First-principles data

With WC, we obtain for Cu4Ag2Al9 in P-1 a density of states within about 0.4 eV of the Fermi level of 0.314 states/eV per atom.
Calculations on Sc6UO12 in R-3 with DFT (LDA) yield a hole mass (harmonic mean over directions) of 2.116 m_e.
With WC, we obtain for HfTaV2O6 in R3 (remark: not the ground state; doubtful: it includes the strain energy of another functional's geometry) a formation energy of -2.6 eV/atom.
With HSE06+D3, we obtain for C26H8F4N4S2 in P21/c (P = 1.5 GPa) a calculated smallest direct gap of 0.791 eV and a hole mass (harmonic mean over directions) of 2.657 m_e.
With DFT-HSE06, we obtain for cubic RbCdF3 a calculated band gap of 5.2 eV.
With RPA@r2SCAN, we obtain for TiMnRhGe in F-43m a formation energy of -0.6 eV/atom.
Calculations on Ir2Rh3Ag in P3m1 (lattice parameters set to Ir2Co3Ag values) with OFR2 yield a calculated band gap of 0.0 eV.
With DFT-PBEsol, we obtain for KAgC2N2 in R-3m (-1% uniaxial strain along [1-100]) a calculated band gap of 3.3 eV.
Calculations on Au2CuAlTe4 in Aem2 (P = 1 GPa) with DFT-HSE06 yield a density of states within about 0.4 eV of the Fermi level of 0.446 states/eV per atom.
Calculations on thiourea phase V (CH4N2S) (ε_[001] = +2.4%, uniaxial) with rVV10 yield a hole mass (harmonic mean over directions) of 1.286 m_e, an energy relative to the unstrained cell of 0.345 meV/atom and a uniaxial stress, positive in tension of 0.330 GPa.
With OFR2, we obtain for Ta3NbN5 in Cm a density of states within about 0.2 eV of the Fermi level of 0.184 states/eV per atom.
Calculations on Zn4HgS2Te3 in Cm with MACE-MPA-0 (machine-learned potential) yield a shear modulus (Hill average) of 20.31 GPa, a Young's modulus (Hill average) of 53.17 GPa, a Poisson's ratio (Hill average) of 0.309, a longitudinal speed of sound in a polycrystal of 3.620 km/s, a transverse speed of sound in a polycrystal of 1.903 km/s and an elastic Debye temperature of 211.4 K.
With DFT-r2SCAN, we obtain for Pd4Cu2InGa in I4/mmm a volume of 15 Å³/atom.
With rVV10, we obtain for IrSnTe4 in P2/m (remark: without LO-TO splitting) a highest zone-center phonon of 160 cm-1.
With MACE-MPA-0 (machine-learned potential), we obtain for Ti2Ir2In in P4/mbm a formation energy of -0.7 eV/atom.
With DFT-r2SCAN, we obtain for LiLa2AuO2S2 in P-4m2 a volume of 18 Å³/atom.
With DFT-r2SCAN, we obtain for HfTa4C3N in Cm (-0.5% uniaxial strain along [100]) a reflectance at 589 nm of 58.95 %, a refractive index at 589 nm of 3.292, an extinction coefficient at 589 nm of 3.695, a refractive index at 193 nm of 2.131 and an extinction coefficient at 193 nm of 1.819.
With DFT-PBEsol, we obtain for LuF3 in Pm-3m (remark: without LO-TO splitting) a highest zone-center phonon of 434 cm-1. Experimentally, LuF3 (Pnma) has a highest zone-centre phonon of 528 cm⁻¹ (295 K, polarized Raman).
Calculations on Sr2IrPtSi2 in P-4m2 with mBEEF yield a density of states within about 0.2 eV of the Fermi level of 0.277 states/eV per atom.
With DFT-PBEsol, we obtain for YSc3In2N6 in Amm2 (-3.6% equibiaxial strain in (001), other strain components zero) (remark: doubtful: two programs disagree under PBEsol) a hole mass (harmonic mean over directions) of 0.482 m_e.
With CHGNet 0.3.0 (machine-learned potential), we obtain for NaCl-type MgTe a volume of 27 Å³/atom. In experiments on MgTe (P63mc), the volume is 32.42 Å³/atom (diffraction).
With DFT-r2SCAN, we obtain for Ca3FeRuO8 in R3m a density of states within about 0.4 eV of the Fermi level of 0.329 states/eV per atom, a spin polarisation near the Fermi level of 0.88 % and a largest spin moment on one atom of 3.207 μB.
Calculations on CuPtNiGa in P4/nmm (lattice parameters set to PtAuNiGa values) with DFT-HSE06 yield a density of states within about 0.2 eV of the Fermi level of 0.323 states/eV per atom.
With HSE06+D3, we obtain for Be2F3I in Cm (+1.5% uniaxial strain along [010]) a calculated band gap of 6.0 eV.